First-principles data

[r2SCAN] Ga₃N₂P (1 0 0) surface (Imm2), 8.5 Å film: surface energy = 1.07 J/m²
[r2SCAN+rVV10] CaSn2Se3 (C2/m), (010) surface, 19.0 Å film: electron affinity = 4.49 eV
[MACE-MPA-0 (machine-learned potential)] RbScTl2Cl6 (R3): bulk modulus = 13 GPa
[HSE06] gold oxychloride (R3̄), neutral oxygen monovacancy, 36-atom cell: calculated widest gap near the Fermi level = 1.541 eV, calculated gap between filled and empty levels = 1.541 eV
[vdW-DF2] ordered In₀.₇₅Ga₀.₁₂₅Al₀.₁₂₅N (Pm), neutral nitrogen monovacancy (site 6 of 8), 32-atom cell, from the pure elements (remark: doubtful: it includes the strain energy of another functional's geometry): formation energy = 0.89 eV
[WC] Ba₂La₄Sb₃O₂ (1 0 1) surface (I4/mmm), 14.5 Å film: work function = 1.43 eV
[PBEsol] Ag₉Cu (1 1 0) surface (Pmmm), 4.6 Å film (remark: doubtful): work function = 4.73 eV
[PBEsol] La₂Pd₃AgGe₄ (C222): density of states within about 0.4 eV of the Fermi level = 0.487 states/eV per atom
[PBEsol] TaWMo₂N₄ (P3̄m1), neutral tantalum monovacancy, 32-atom cell, from the pure elements: formation energy = 1.02 eV
[r2SCAN] Au₄In₂Sb (P2₁/m), neutral indium monovacancy (6-fold site), 28-atom cell: mean outward shift of the defect site's first shell of neighbours = -0.007 Å, largest shift of a host atom = 0.240 Å
[PET-MAD-S 1.6 (machine-learned potential)] Ra2PbTeO6 (Fm-3m): lowest optical phonon at the zone centre (negative if imaginary) = -75.97 cm⁻¹
[r2SCAN] Pt₅Cu (1 1 0) surface (C2/m), 10.7 Å film: work function = 5.18 eV
[PBEsol] ordered CdS₀.₈Se₀.₂ (I4̄): mean electron effective mass = 0.10 electron masses
[PBEsol] In₃Ga₂N₂Sb₃ (C2): volume = 23.1 Å³ per atom
[optB88-vdW+U] B2 ruthenium aluminide (Pm3̄m): density of states within about 0.4 eV of the Fermi level = 0.754 states/eV per atom
[vdW-DF2] NaInSi₂O₆ pyroxene (0 0 1) surface, 10.3 Å film: calculated band gap = 1.09 eV
[rVV10] LuSbI₆ (C2), nanosheet, 3 layers: electron affinity = 3.89 eV
[PBEsol] rhombohedral lithium niobate (R3c): lattice constant a = 5.133 Å, lattice constant c = 13.81 Å, density = 4.674 g/cm³, mean distance to the nearest neighbour = 1.917 Å, mean distance from Li to its 6 nearest neighbours = 2.144 Å [lab value: a = 5.15, c = 13.863 Å (ferroelectric, single crystal, 298 K), density = 4.64 g/cm³ (298 K)]
[r2SCAN] Nb₂Mo₂CN₃ (P2/m), phosphorus incorporated on the nitrogen sublattice (site 2 of 3), 1 in 12: substitution energy = 3.55 eV
[r2SCAN0] RbKCdSn (Amm2): calculated band gap = 1.04 eV
[r2SCAN] Nb4RhPt3 (P4/mmm), Ti substituting for Nb (next to 4 Nb and 8 Pt), 1 in 16: density of states within about 0.4 eV of the Fermi level = 0.666 states/eV per atom
[r2SCAN-L] Cs₃InBr₄ (I4/mmm): mean electron effective mass = 0.72 electron masses
[r2SCAN] PbZrO3 (Pbam), P substituting for O (site 5 of 5), 1 in 24: net spin moment of the cell = 1 μB, largest spin moment on one atom = 0.459 μB
[HSE06] VO2 (P-1), (010) surface, 15.0 Å film (remark: doubtful): calculated band gap = 1.74 eV [lab value: bulk VO2 (P-1): band gap = 0.6 eV (infrared micro-reflectance and micro-ellipsometry)]
[PET-OMAD-S (machine-learned potential)] PtSbTe (P213), (001) surface, 13.1 Å film: surface energy = 0.40 J/m²
[LDA] MgHfFe4 (F-43m): density of states within about 0.4 eV of the Fermi level = 0.876 states/eV per atom, spin polarisation near the Fermi level = 2.54 %, largest spin moment on one atom = 1.437 μB
[r2SCAN] Hf₅Sn₄ (P6₃/mcm), bismuth incorporated on the tin sublattice (8-fold site), 1 in 16: density of states within about 0.4 eV of the Fermi level = 0.458 states/eV per atom
[HSE06] La5Cu4Zn (P4/mmm), (101) surface, 10.6 Å film: density of states within about 0.2 eV of the Fermi level = 0.677 states/eV per atom
[MACE-MPA-0 (machine-learned potential)] TiIr₂In (P4/mmm): volume = 16.3 Å³ per atom
[LDA] In₂GaAl₃As₆ (P31m), germanium incorporated on the aluminum sublattice, 1 in 9 (remark: doubtful): net spin moment of the cell = 0.000 μB, largest spin moment on one atom = 0.000 μB
[rMGGAC] Sr₂Ir₂InSi (P4mm): density of states within about 0.4 eV of the Fermi level = 0.433 states/eV per atom
[HSE06] manganese gallate (1 1 0) surface (C2/m), 8.6 Å film (remark: not the ground state): largest spin moment on one atom = 4.377 μB